We ran HSE06 on Nb2Rh2InSb in I-42d and found that its calculated band gap is 0.89 eV.
When RuNi3Al4 in P4/mmm is calculated with HSE06, the calculated band gap is 0.00 eV.
When a (1 0 0)-oriented surface of RhRu5 in C2/m, monoclinic (9.4 Å slab) is calculated with PBEsol, the calculated band gap is 0.00 eV.
We ran HSE06 on a (1 1 0)-oriented surface of Co4Ga3Ge in P4/mmm, tetragonal (10.0 Å slab) and found that its calculated band gap is 0.00 eV.
In experiments on bulk BaNb2O6 (C2221), the band gap is 3.84 eV (powder, diffuse reflectance). When a (1 0 0)-oriented surface of barium metaniobate in Pbam, orthorhombic (9.1 Å slab) is calculated with HSE06, the calculated band gap is 3.76 eV.
When scandium oxide bromide in Pmmn, orthorhombic is calculated with LDA, the calculated band gap is 3.10 eV.
We ran HSE06 on a (11-20)-oriented surface of Br6CdCsSc in P312, trigonal (3.5 Å slab) and found that its calculated band gap is 4.55 eV.
When RuSi3Th in I4mm, tetragonal is calculated with r2SCAN, the calculated band gap is 0.00 eV.